Simulation summary

| compound | symmetry | case | method | remark | result | expt. |
|---|---|---|---|---|---|---|
| Nb3Ir | Pm-3n | - | vdW-DF2 | - | net spin moment 0.00 μ_B/atom | - |
| Li2In2GeS6 | Cc | - | r2SCAN meta-GGA | - | lattice parameter along the a axis 12.292 angstrom; b-axis length 7.159 angstrom; c 12.241 angstrom; lattice parameter β 110.06 degrees | a = 12.165, b = 7.084, c = 12.131 Å (single crystal, 296 K, single-crystal diffraction, on the paper's own axes) |
| Ni2Mo3O8 | P63mc | on the r2SCAN+U structure | r2SCANh | - | calculated electronic band gap 2.47 eV | band gap = 1.7 eV (polar hexagonal A2Mo3O8 (kamiokite type), single crystal, optical transmittance) |
| A15 IrV3 | Pm-3n, cubic | - | PET-OMATPES (a learned potential that was trained on r2SCAN), at its own relaxed structure and not DFT's | - | E_form -0.55 eV/atom | - |
| wolframite-type magnesium tungstate | - | - | PBE+D3 | the highest of several in any direction | LO phonon frequency at Γ 897 cm-1 | - |
| Ag2In2GeSe6 | Cc | - | BEEF-vdW | - | calculated electronic band gap 0.51 eV | band gap = 1.62 eV (100 K, optical absorption edge) |
| cubic mercury chromium selenide | Fd-3m, cubic | - | r2SCAN0 | - | E_form -0.84 eV/atom | - |
| orthorhombic barium manganese fluoride | Cmc2_1, orthorhombic | - | r2SCAN+U | - | elastic constant C33 68.7 GPa; elastic constant C44 21.4 GPa; elastic constant C66 23.3 GPa | - |
| Cd2SnO4 | Pbam | - | optB86b-vdW | - | E_form -1.48 eV/atom | - |
| natisite-type GeLi2O5Ti | - | - | HSEsol | - | E_form -2.49 eV/atom | - |
| half-Heusler niobium iron antimonide | - | - | OFR2 | - | E_form -0.37 eV/atom | - |
| trigonal cesium hexafluorohafnate | P-3m1, trigonal | - | DFT (PBE) | - | volume per atom 21.1 A^3/atom | volume = 19.65 Å³/atom (diffraction) |
| stephanite (Ag5S4Sb) | - | - | r2SCAN+rVV10 | - | E_form -0.17 eV/atom | - |
| cubic potassium fluoride | Fm-3m, cubic | - | BLYP | - | TO(Γ) frequency 162 cm-1 | zone-centre TO phonon = 190 cm⁻¹ (cubic) |
| FeBr2 | P-3m1 | - | optB86b-vdW | - | volume per atom 24.1 A^3/atom | volume = 25.63 Å³/atom (293 K, diffraction) |
| antifluorite magnesium silicide | - | - | HSE06+D3 | - | highest Γ-point phonon frequency including LO-TO splitting 377 cm-1; LO phonon frequency at Γ 377 cm-1 | zone-centre LO phonon = 350 cm⁻¹ (300 K, free-carrier Drude term subtracted, dispersive Fourier reflection spectroscopy) |